[HISS+SOC] RbAu2PS4 in I222, on the lattice of RbAu2PSe4: lowest optical phonon at the zone centre (negative if imaginary) = 22.95 cm⁻¹
[DFT-PBEsol] Ga8P4As3Sb in P3m1, no. 156: lowest optical phonon at the zone centre (negative if imaginary) = 28.02 cm⁻¹
[PET-MAD-S 1.6 (machine-learned potential)] W3VCN in Imm2, no. 44, under biaxial strain of +1.5% in the (010) plane: lowest optical phonon at the zone centre (negative if imaginary) = 66.12 cm⁻¹
[PET-MAD-S 1.6 (machine-learned potential)] AlTiZnGa in Pmmm, no. 47: lowest optical phonon at the zone centre (negative if imaginary) = 147.2 cm⁻¹
[DFT-r2SCAN] CdIn2PbCl6 in R3, no. 146: lowest optical phonon at the zone centre (negative if imaginary) = 27.91 cm⁻¹, mean electronic relative permittivity = 3.945, long-wavelength refractive index (mean over directions) = 1.986, birefringence (extraordinary less ordinary index) = -0.035
[DFT-r2SCAN] Rb2CaCl2I2 in I4/mmm, no. 139, under biaxial strain of +1% in the (001) plane: lowest optical phonon at the zone centre (negative if imaginary) = 32.74 cm⁻¹, mean electronic relative permittivity = 2.762, long-wavelength refractive index (mean over directions) = 1.662, birefringence (extraordinary less ordinary index) = 0.037
[HSE06+D3] TeAsCl in P63mc, +2.4% uniaxial strain along [1-100], other dimensions held: lowest optical phonon at the zone centre (negative if imaginary) = 18.14 cm⁻¹
[DFT-PBEsol] KLiZnSe2 in I-4m2, no. 119: lowest optical phonon at the zone centre (negative if imaginary) = 79.88 cm⁻¹, mean electronic relative permittivity = 5.313, long-wavelength refractive index (mean over directions) = 2.305
[DFT-PBEsol] Hg4ZnSSe4 in R3m, no. 160, in the unit cell of Cd4ZnSSe4: lowest optical phonon at the zone centre (negative if imaginary) = 16.66 cm⁻¹
[DFT-HSE06] RbGaC2O6 in R-3, no. 148: lowest optical phonon at the zone centre (negative if imaginary) = 79.44 cm⁻¹
[DFT-PBEsol] RbHS in I4/m, no. 87, in the unit cell of CsHS: lowest optical phonon at the zone centre (negative if imaginary) = 26.55 cm⁻¹, mean electronic relative permittivity = 3.288, long-wavelength refractive index (mean over directions) = 1.813, birefringence (extraordinary less ordinary index) = -0.058
[DFT-r2SCAN] Cu3AgCl4 in I-42m, no. 121, +1.6% (001) biaxial strain, out-of-plane dimension fixed: lowest optical phonon at the zone centre (negative if imaginary) = 24.53 cm⁻¹
[DFT-PBEsol] NbRh3 in Pm-3m, no. 221, under biaxial strain of -1% in the (111) plane: lowest optical phonon at the zone centre (negative if imaginary) = 152.8 cm⁻¹
[optPBE-vdW] TiZnAl in P-6m2, no. 187: lowest optical phonon at the zone centre (negative if imaginary) = 102.6 cm⁻¹
[DFT-r2SCAN] Te in P3_121, no. 152, uniaxial [0001] strain of +0.5%: lowest optical phonon at the zone centre (negative if imaginary) = 81.29 cm⁻¹
[DFT-HSE06] Rb2TeO3 in P321, +1.5% biaxial strain in the (0001) plane: lowest optical phonon at the zone centre (negative if imaginary) = 51.53 cm⁻¹
[MACE-MPA-0 (machine-learned potential)] Ca2Si3 in Immm, no. 71: lowest optical phonon at the zone centre (negative if imaginary) = 134.4 cm⁻¹
[DFT-r2SCAN] Ni2CuSi in I4/mmm, no. 139: lowest optical phonon at the zone centre (negative if imaginary) = 166.0 cm⁻¹
[DFT-PBEsol] Ca3Ag2Ge in P4/mmm, no. 123: lowest optical phonon at the zone centre (negative if imaginary) = 66.20 cm⁻¹, resistivity from phonons at 300 K (in the basal plane) = 15.36 μΩ cm, resistivity from phonons at 300 K (along c) = 32.58 μΩ cm, electron-phonon coupling constant λ = 0.474, electrons' mean free path at 300 K = 8.226 nm
[DFT-PBEsol] Ga2Al3S8 in C2/m, no. 12: lowest optical phonon at the zone centre (negative if imaginary) = 92.66 cm⁻¹
[DFT-HSE06] CrS in P63/mmc (remark: not the ground state): lowest optical phonon at the zone centre (negative if imaginary) = -804.8 cm⁻¹
[DFT-r2SCAN] famatinite Cu3SbS4: lowest optical phonon at the zone centre (negative if imaginary) = 73.15 cm⁻¹, mean lattice thermal conductivity at 300 K = 6.273 W/(m K), lattice thermal conductivity across the c axis at 300 K = 6.536 W/(m K), mean lattice thermal conductivity at 300 K with a single isotope of each element = 6.315 W/(m K); vs measured: thermal conductivity = 2.7 W/(m K) (300 K), thermal conductivity = 3.96 W/(m K) (polycrystal, 300 K)
[DFT-PBEsol] Ga7PAs5Sb in R3m, no. 160: lowest optical phonon at the zone centre (negative if imaginary) = 31.62 cm⁻¹, mean lattice thermal conductivity at 300 K = 19.61 W/(m K), lattice thermal conductivity across the c axis at 300 K = 22.14 W/(m K), lattice thermal conductivity along the c axis at 300 K = 14.55 W/(m K), mean lattice thermal conductivity at 300 K with a single isotope of each element = 19.96 W/(m K)
[rVV10] L12 Ni3Co in Pm-3m, no. 221: lowest optical phonon at the zone centre (negative if imaginary) = 199.8 cm⁻¹
[DFT-r2SCAN] Hf2Si2SeS in P4mm, no. 99: lowest optical phonon at the zone centre (negative if imaginary) = 96.45 cm⁻¹
[SevenNet-0 (machine-learned potential)] ZnTa2Se6 in P42/mnm: lowest optical phonon at the zone centre (negative if imaginary) = -40.08 cm⁻¹
[PET-MAD-S 1.6 (machine-learned potential)] BaSrPdGa in R3m, no. 160: lowest optical phonon at the zone centre (negative if imaginary) = 57.38 cm⁻¹
[DFT-HSE06] FeCoNi2 in P4/mmm, +2% biaxial strain in the (001) plane, other dimensions held: lowest optical phonon at the zone centre (negative if imaginary) = 186.8 cm⁻¹
[HSE12s] A15 Ta3Au, uniaxial [001] strain of +1%: lowest optical phonon at the zone centre (negative if imaginary) = 76.00 cm⁻¹
[DFT-PBEsol] SrSiSO6 in P312, no. 149: lowest optical phonon at the zone centre (negative if imaginary) = 133.0 cm⁻¹, mean electronic relative permittivity = 3.251, long-wavelength refractive index (mean over directions) = 1.803, birefringence (extraordinary less ordinary index) = -0.073
[HSE12s] gamma′-TiNi3: lowest optical phonon at the zone centre (negative if imaginary) = 182.2 cm⁻¹
[DFT (LDA)] SnSe2 in I4/mcm, no. 140: lowest optical phonon at the zone centre (negative if imaginary) = -52.62 cm⁻¹